Computed values

InBN2 (R3m) (at 10 GPa) was studied in PET-OMAD-S (machine-learned potential), where its mean atomic volume equals 9.9 Å^3/atom.
Within r2SCAN, the Ru-Fe-Pd compound RuFe2Pd (P4/mmm) (at 6 GPa) (remark: doubtful) is found to have a mean atomic volume of 13.3 Å^3/atom.
wurtzite CdTe (at 1 GPa) was studied in PBE, where its mean atomic volume equals 35.3 Å^3/atom. Experiment gives CdTe (F-43m) at ambient pressure a volume of 34.01 Å³/atom (diffraction).
Within PBEsol, Ti3C2Ge (P6_3/mmc) (at 4.5 GPa) is found to have a mean atomic volume of 11.7 Å^3/atom.
Within PBE+D3(BJ), W3HfSe5Te3 (Pm) is found to have a mean atomic volume of 22.3 Å^3/atom.
Within PBE, NbCr3C4 (niobium chromium carbide) (C2/m) (spins alternating (010) planes) is found to have a mean atomic volume of 9.3 Å^3/atom.
Within PET-MAD-S 1.6 (machine-learned potential), ZrSiC2 (R3m) (-0.8% uniaxial strain along [0001]) is found to have a mean atomic volume of 13.3 Å^3/atom.
GaIn3As4 (gallium indium arsenide) (R3m) was studied in PET-OMat-S (machine-learned potential), where its mean atomic volume equals 28.2 Å^3/atom.
Within PBE, alpha-Na2MoO4 is found to have a mean atomic volume of 14.0 Å^3/atom. As measured, it has a volume of 13.50 Å³/atom (298 K, diffraction).
Zn2SiMoO7 (Cm) was studied in PBEsol, where its mean atomic volume equals 12.0 Å^3/atom.
Within EAM (force field), Fe2CoPtNi4 (Pmmm) is found to have a mean atomic volume of 11.3 Å^3/atom.
Within GFN1-xTB (tight binding), Mo3WS8 (molybdenum tungsten sulfide) (Imm2) (+0.5% biaxial strain in the (010) plane) (remark: doubtful: it relaxed to a cell whose proportions differ from the given one's by over 8%) is found to have a mean atomic volume of 17.7 Å^3/atom.